monoclinic HfO2 [P21/c], (010) surface, 10.3 Å film
functional: HSE06@PBE
calculated energy band gap: 3.32 eV
experimental value: bulk HfO2 (P21/c): band gap = 5.9 eV

AlSb [Cmc21, no. 36], neutral aluminum interstitial (Al_i), under -1% of biaxial strain in the (10-10) plane, 32-atom cell
functional: rSCAN
calculated widest gap in the density of states around EF: 1.079 eV
calculated E_LUMO − E_HOMO: 0.000 eV
experimental value: undoped AlSb (zincblende, F-43m): band gap = 1.6 eV (0 K)

wurtzite CdSe [P63mc], (11-20) surface, 4.3 Å film
functional: PBE0@PBE
ionization potential: 6.86 eV
experimental value: CdSe (P63mc): ionisation energy = 6.65 eV

MnCoSi [Pnma, no. 62], (001) surface plane, 10.2 Å film
functional: PBEsol
work function φ: 4.32 eV